First-principles data

Compound  Symmetry  Case  Method  Volume per atom [Å3/atom]  measured
Ga2OTi6  No. 164  -  PBEsol  14.3  -
Cs2RbTlCl4  I4/mmm  -1% uniaxial strain along [001]  PBEsol  37.1  -
CsLaTe2  R3m  +1.2% uniaxial strain along [11-20]  r2SCAN  44.3  -
AsBaP  No. 11  -  r2SCAN  27.8  -
Al2MgPt9  No. 164  -  PBEsol  14.7  -
Br4Cu2Zn  No. 111  pressure: 4.5 GPa  PET-OMAD-S (machine-learned potential)  21.6  -
Al2InO6Y  No. 148  -  SevenNet-l3i5 (machine-learned potential)  12.5  -
AsB2Ga2P3  No. 6  -  PBEsol  16.0  -
Cl6Fr2Mn  No. 225  -  PBEsol  30.3  -
GeSbScTe4  No. 160  (0001) plane strained biaxially by -1.5%  r²SCAN+rVV10  29.7  -
Ca2GeO4  No. 70  -  PET-OMat-S (machine-learned potential)  14.4  Ca2GeO4 (Pnma): volume = 14.46 Å³/atom (295 K, diffraction)
Ba3Be3AsP2H3  R3  -  r²SCAN+D3(BJ)-ATM  17.5  -
C2SrTi2  No. 139  -  HSE06  16.7  -
WRu3  P63/mmc  -  SevenNet-l3i5 (machine-learned potential)  14.4  -
KO2Rh  No. 166  -  LAK  13.1  -
Mo2RhNi  Pmmm  -  LDA  13.2  -
Ga2MgSi2  No. 139  -  MACE-MPA-0 (machine-learned potential)  18.7  -
Cu2Hf3Rh  No. 123  -  PBEsol  16.5  -
MgSe2Sn  No. 186  -  sX-LDA  27.0  -
MgZn2O3  I4/mmm  +1.5% biaxial strain in the (001) plane  rigid-ion Morse (force field)  9.4  -
SnGeSeTe  R3m  at 1.5 GPa  PBEsol  25.5  -
AlBi4In3  No. 6  -  PBEsol  36.3  -
MgIrCu2  P4/mmm  -  TM  13.1  -
La3SrZn2  No. 123  -  r2SCAN  33.1  -
GeSi7  No. 25  -  PET-OMat-S (machine-learned potential)  20.8  -
Hf2InPd  No. 123  -  rSCAN  19.5  -
HfRu2Ti  No. 225  (001) plane strained biaxially by +2.4%  mBEEF  15.9  -
Si2TiZr2  No. 127  -  PET-MAD-S 1.6 (machine-learned potential)  17.7  -
Al3As3GaP  No. 8  -  PBEsol  22.2  -
AlIn2Y  No. 123  -  vdW-DF2  25.5  -
InNaTe2  No. 122  -  r²SCANh  38.1  InNaTe2 (I4/mcm): volume = 31.53 Å³/atom (diffraction)
GaN  No. 160  -  PBEsol  11.4  GaN (P63mc): volume = 11.52 Å³/atom (diffraction)